{"formula": "Li3V3NbO8", "sg": "C2/m", "xc": "DFT-PBEsol", "unit-cell edge length a [Å]": 9.928, "lattice parameter b [Å]": 5.739, "unit cell dimension c [Å]": 5.985, "density [g/cm^3]": 4.603, "mean distance to the closest neighbouring atom [Å]": 2.036, "β angle of the conventional unit cell [deg]": 123.4}
{"formula": "rock salt titanium carbide", "sg": "Fm-3m, no. 225", "xc": "DFT-PBEsol", "bulk modulus B0 [GPa]": 268, "experiment": "bulk modulus = 240 GPa"}
{"formula": "Al8P7N", "sg": "R3m", "xc": "DFT-PBE", "average electron effective mass [m0]": 0.32}
{"formula": "NaCuSe", "sg": "P4/nmm", "xc": "PET-OMat-S (machine-learned potential)", "formation enthalpy [eV atom⁻¹]": -0.60}
{"formula": "Fe2Ni", "sg": "C2/m", "xc": "MEAM (force field)", "remark": "without LO-TO splitting", "maximum zone-center phonon frequency (no LO-TO splitting) [1/cm]": 274}
{"formula": "Si6GeSn5", "sg": "Cm, no. 8", "case": "+4.5% [010]/[001] shear strain", "xc": "DFT-PBEsol", "strain energy per atom [meV per atom]": 3.864, "stress in shear [GPa]": 0.991}
{"formula": "gallium nitride", "case": "2D form", "xc": "DFT-PBE", "mean in-plane stiffness (2D Young's modulus) [N/m]": 110.0}
{"formula": "CuCoW2O8", "sg": "C2/c", "xc": "PBE+U", "unit-cell edge length a [Å]": 9.388, "lattice parameter b [Å]": 11.66, "unit cell dimension c [Å]": 5.021, "β angle of the conventional unit cell [deg]": 92.50}
{"formula": "CdTiSb2", "sg": "P3m1, no. 156", "case": "with the lattice vectors of CdZrSb2", "xc": "SCAN", "average Fermi velocity [10⁵ m/s]": 2.330}
{"formula": "GeSi3", "sg": "P3m1", "case": "-2% biaxial strain in the (10-10) plane", "xc": "DFT (LDA)", "strain energy per atom [meV per atom]": 11.02, "average in-plane stress (tensile positive) [GPa]": -4.416}
{"formula": "BaMg2Bi2", "sg": "P-3m1, no. 164", "case": "uniaxial strain ε = +1.2% along [0001]", "xc": "DFT (LDA)", "unit-cell edge length a [Å]": 4.799, "unit cell dimension c [Å]": 8.202, "density [g/cm^3]": 6.131, "mean distance to the closest neighbouring atom [Å]": 3.042, "d_min(Bi–first shell) [Å]": 2.924, "longest Bi–X distance (X = first-shell neighbor) [Å]": 2.945, "experiment": "unstrained BaMg2Bi2 (Al2CaSi2 type, P-3m1): a = 4.86, c = 8.22 Å (X-ray diffraction), density = 5.95 g/cm³ (X-ray density)"}
{"formula": "LiCuS", "sg": "F-43m, no. 216", "xc": "DFT-PBEsol", "remark": "doubtful", "mean clamped-ion dielectric constant": 7.480}
{"formula": "baddeleyite-type hafnia", "case": "(100) plane strained biaxially by -1.5%, remaining dimensions unchanged", "xc": "optB86b-vdW", "calculated min. direct gap [eV]": 4.028, "experiment": "unstrained HfO2 (monoclinic, P21/c): smallest direct gap = 5.61 eV (powder, 300 K, diffuse reflectance)"}
{"formula": "PdCo", "sg": "R-3m", "case": "-1.5% biaxial strain in the (0001) plane", "xc": "DFT-PBEsol", "remark": "not the ground state", "unit-cell edge length a [Å]": 2.605, "unit cell dimension c [Å]": 12.77, "density [g/cm^3]": 10.98, "mean distance to the closest neighbouring atom [Å]": 2.605, "d_min(Co–first shell) [Å]": 2.605, "longest Co–X distance (X = first-shell neighbor) [Å]": 2.605}
{"formula": "HfPd2", "sg": "I4/mmm", "case": "+1.6% biaxial strain in the (001) plane", "xc": "DFT-PBE", "volume per atom [Å³/atom]": 17.5}
{"formula": "Zn3Pt3Si2", "sg": "Pmmm, no. 47", "case": "at 8 GPa", "xc": "SevenNet-0 (machine-learned potential)", "remark": "doubtful: it relaxed to a cell whose proportions differ from the given one's by over 8%", "volume per atom [Å³/atom]": 13.9}